formula & space group & case & method & remark & result & experiment \\
\hline
Al2TiO5 (aluminum titanate) & No. 58 & +3% biaxial strain parallel to (010) & rigid-ion Morse (force field) & - & strain-induced change in total energy 14.11 meV atom⁻¹; average in-plane stress (tensile positive) 6.222 GPa & - \\
cubic perovskite lead zirconate & - & - & r2SCAN+rVV10 & - & me* 0.28 m_0 & - \\
La2Pt3ZnSn4 & P-4m2 & +3% biaxial strain in the (001) plane, other dimensions held & OFR2 & - & density of states within about 0.2 eV of the Fermi energy 0.453 states/eV per atom & - \\
tetragonal strontium titanate & No. 140 & (001) biaxial strain, ε∥ = -3%, ε⊥ = 0 & GGA-PBEsol & without LO-TO splitting & highest phonon wavenumber at q = 0 (without LO–TO splitting) 879 1/cm & unstrained SrTiO3 (cubic perovskite, Pm-3m): highest zone-centre phonon 544 cm⁻¹ (single crystal, 300 K, infrared ellipsometry) \\
YFe2Ge2 & I4/mmm & - & PBEsol+SOC & - & density of states within about 0.2 eV of the Fermi energy 0.972 states/eV per atom; largest local spin magnetic moment μ_spin 0.553 μB; highest atom-resolved orbital moment mL in absolute value 0.016 μB & - \\
AuBTi & No. 164 & - & TPSS & - & calculated bandgap 0.0 eV & - \\
Cl5HSi2 & No. 14 & +3.6% strain applied along the [001] axis & r2SCAN+D3(BJ) & doubtful & me* 2.24 m_0 & - \\
NiPd3Pt3Sn & No. 38 & - & GGA-PBEsol & - & density of states within about 0.2 eV of the Fermi energy 1.231 states/eV per atom & - \\
C2H7N3O2 & P-1 & - & r²SCAN & - & me* 3.22 m_0 & - \\
Na2Li2CaBi2 & R-3m & - & PET-MAD-S 1.6 (machine-learned potential) & without LO-TO splitting & highest phonon wavenumber at q = 0 (without LO–TO splitting) 336 1/cm & - \\
Cl6HgRbTl & No. 149 & same cell size and shape as CsHgTlCl6 & BLYP & - & calculated bandgap 2.1 eV & - \\
TaNO & C2/m & - & HSE & - & calculated lowest direct bandgap 3.595 eV & smallest direct gap 2.59 eV (powder, optical) \\
BaBi2Se6 & No. 162 & - & r²SCAN & - & volume per atom 33 A^3/atom & - \\
AsSb2Te & No. 10 & P2/m configuration, 67% heteroatomic pairs & PET-MAD-S 1.6 (machine-learned potential) & doubtful & energy per atom referenced to the R-3m atomic arrangement 64.57 meV atom⁻¹ & - \\
RuPdAs & F-43m & - & HSE & - & bulk modulus K 205 GPa & - \\
Cu3Fe6Ni2Pd & No. 123 & -2.25% biaxial strain parallel to (001) & r²SCAN & - & volume per atom 12 A^3/atom & - \\
Li3SnSr4 & No. 25 & - & LDA & - & density of states within about 0.2 eV of the Fermi energy 0.852 states/eV per atom & - \\
ZnSc2SnO6 & R3 & on the lattice of ZnIn2SnO6 & GGA-PBEsol & - & me* 0.42 m_0 & - \\
BaCaS3Zn & No. 63 & - & GGA-PBEsol & - & harmonic mean of the directional hole effective masses 0.573 m_0 & - \\
Co2Sb2Zr & No. 164 & under 6 GPa & AM05 & - & volume per atom 17 A^3/atom & - \\
In2NiPd & No. 47 & P4/mmm atomic arrangement & GGA-PBEsol & - & density of states within about 0.4 eV of the Fermi energy 0.436 states/eV per atom; energy per atom referenced to the Pmmm atomic arrangement 14.67 meV atom⁻¹ & - \\
Mg5S3Se2 & Immm & - & PET-MAD-S 1.6 (machine-learned potential) & without LO-TO splitting & highest phonon wavenumber at q = 0 (without LO–TO splitting) 340 1/cm & - \\
HgSeSnTe & No. 156 & - & SCAN & doubtful: it includes the strain energy of another functional's geometry & E_form -0.1 eV atom⁻¹ & - \\
CaF6Tc & No. 225 & - & GAM & - & volume per atom 19 A^3/atom & - \\
Co2FeGe4 & No. 12 & - & GGA-PBEsol & - & calculated bandgap 0.0 eV & - \\
β-lead(II) oxide & - & -0.8% strain applied along the [001] axis & rev-vdW-DF2 & - & harmonic mean of the directional hole effective masses 2.368 m_0; strain-induced change in total energy 0.300 meV atom⁻¹; uniaxial stress (tension positive) -0.624 GPa & - \\
CuO2Rb5Te & No. 123 & same cell size and shape as Cs5CuO2Te & GGA-PBEsol & - & shear modulus (VRH average) 7.03 GPa; Young's modulus (Voigt–Reuss–Hill average) 17.42 GPa; C11 20.96 GPa; C12 3.64 GPa; C13 6.95 GPa & - \\
Au2Pd & No. 12 & - & MACE-MPA-0 (machine-learned potential) & - & volume per atom 17 A^3/atom & - \\
Mg2HgSe2Te & Cmc21 & - & LAK & - & calculated bandgap 2.0 eV & - \\
β-tin selenide & No. 63 & +3% biaxial strain parallel to (001) & HSE & - & me* 0.21 m_0 & - \\
AuO2Pt & No. 10 & - & SevenNet-l3i5 (machine-learned potential) & - & bulk modulus K 106 GPa & - \\
Pb2Se4SnZn & No. 6 & - & PET-OMat-S (machine-learned potential) & without LO-TO splitting & highest phonon wavenumber at q = 0 (without LO–TO splitting) 190 1/cm & - \\